As measured, AlN (F-43m) has a highest zone-centre phonon of 646 cm⁻¹ (film, infrared spectroscopic ellipsometry). According to PBE+D4, cubic AlN (aluminium nitride) in #225 (remark: without LO-TO splitting) has a highest optical phonon frequency at Γ of 478 1/cm. When Ga3Ni2 (P-3m1) is measured, the volume is 13.89 Å³/atom (diffraction). At the MACE-MPA-0 (machine-learned potential) level, trigonal Ga₃Ni₂ in #164 shows a cell volume per atom of 14 Å³/atom. In experiments on unstrained Be2C (Fm-3m), the refractive index is 2.635. According to DFT (PBEsol), cubic Be₂C (diberyllium carbide) in #225 ((110) biaxial strain, ε = +2.4%) has a minimum optical phonon frequency ω_min at the Γ point (imaginary modes negative) of 557.4 1/cm, an ε_∞ (isotropic average) of 7.135 and a long-wavelength index of refraction (isotropic average) of 2.671. Experimentally, unstrained AlSb (F-43m) has a hole mass of 0.4 m_e (mean value). At the PBE+D3(BJ) level, cubic AlSb (aluminium antimonide) in #216 ((111) biaxial strain, ε = +1.2%) shows a m_h* (harmonic average over directions) of 0.175 m₀, a strain energy of 3.162 meV atom⁻¹ and an average in-plane stress (tensile positive) of 1.383 GPa. At the DFT (PBEsol) level, Ge2BiSbTe5 in Cm shows a formation energy from the elements of -0.1 eV atom⁻¹. At the DFT (PBEsol) level, rhombohedral MgZnGaAl₃O₈ in #160 ((0001) biaxial strain, ε = -0.8%) (remark: doubtful) shows a m_h* (harmonic average over directions) of 1.181 m₀. At the DFT (PBE) level, orthorhombic MnFeNi₂ in #47 (uniaxial strain ε = -3.6% along [001]) shows a first-shell Ni bond distance (max.) of 2.603 angstrom and an average lateral strain of 0.976 %. At the DFT (PBEsol) level, In3Al2BN6 in Cm shows a CBM effective mass of 0.17 m₀. Experiment gives Au (Fm-3m) a bulk modulus of 171.7 GPa (298 K, adiabatic, from single-crystal constants). According to DFT (PBE), face-centered cubic gold has a bulk modulus K of 167 GPa. According to DFT (PBE), orthorhombic ordered Zr₀.₅Hf₀.₅O₂ in #30 has a cell volume per atom of 12 Å³/atom. According to PET-OMat-S (machine-learned potential), orthorhombic MgSn₂Cd₂S₅ in #44 ((010) biaxial strain, ε = -0.8%) has a strain energy of 1.296 meV atom⁻¹ and an average in-plane stress (tensile positive) of -1.172 GPa. According to DFT (PBE), rhombohedral HfNbCN in #160 (uniaxial strain ε = -0.5% along [0001]) has an average lateral strain of 0.130 %. At the DFT (PBE) level, tetragonal ordered Hf₀.₅Ti₀.₅O₂ in #113 ((110) biaxial strain, ε = -1.6%) (remark: doubtful) shows a strain energy of 11.09 meV atom⁻¹. According to GFN1-xTB (tight binding), corundum-type Ti2O3 in R-3c (+0.5% uniaxial strain along [0001]) has a N(E) within ~0.2 eV of E_F of 1.811 states/eV per atom, a strain energy of 0.213 meV atom⁻¹ and an applied uniaxial stress (σ > 0 for tension) of 0.706 GPa. In experiments on Rb2Se (Fm-3m), the volume is 42.97 Å³/atom (diffraction). At the CHGNet 0.3.0 (machine-learned potential) level, cubic dirubidium selenide shows a cell volume per atom of 44 Å³/atom. At the PBEsol+D3 level, trigonal Se (elemental selenium) in #152 shows a CBM effective mass of 0.08 m₀. When unstrained WN (P-6m2) is measured, the volume is 10.23 Å³/atom (diffraction). According to PET-MAD-S 1.6 (machine-learned potential), delta-tungsten mononitride in #187 ((0001) biaxial strain, ε = +1.5%) has a cell volume per atom of 10 Å³/atom. Experiment gives GeO2 (P42/mnm) an electronic permittivity of 4.4 (along c) and a refractive index of 2.05 (tetragonal, rutile). According to DFT (PBE), rutile GeO2 in P42/mnm (started as rutile) (remark: doubtful) has an ε_∞ (isotropic average) of 4.563 and a long-wavelength index of refraction (isotropic average) of 2.136. Experiment gives Ge3N4 (Fd-3m) a highest zone-centre phonon of 856 cm⁻¹ (powder, Raman spectroscopy). According to DFT (PBE), phenacite-type trigermanium tetranitride (initial structure: P63) (remark: without LO-TO splitting) has a highest optical phonon frequency at Γ of 868 1/cm. At the DFT (PBEsol) level, hexagonal Ti₃Co₃Ge₂Si in #189 ((0001) biaxial strain, ε = -3%) shows a cell volume per atom of 13 Å³/atom. According to DFT (PBEsol), orthorhombic Li₃Ag₃Sn₂ in #25 ((001) biaxial strain, ε = -2%) has a cell volume per atom of 17 Å³/atom. At the r2SCAN+rVV10 level, trigonal GeSc₄Te₇ in #164 shows a CBM effective mass of 0.66 m₀. At the DFT (PBEsol) level, tetragonal Pb₃ZrPtS₇ in #107 shows a theoretical density of 6.709 g/cm^3, a mean nearest-neighbour distance of 2.499 angstrom, a lattice constant a of 4.722 angstrom, a unit cell dimension c of 25.14 angstrom and an average first-shell bond length around the S site of 2.466 angstrom. At the DFT (PBE) level, CuPt-ordered InP₀.₅As₀.₅ ((0001) biaxial strain, ε_∥ = +3%, ε_⊥ = 0) shows a mean nearest-neighbour distance of 2.645 angstrom, a d_min(P–first shell) of 2.606 angstrom and a first-shell P bond distance (max.) of 2.669 angstrom.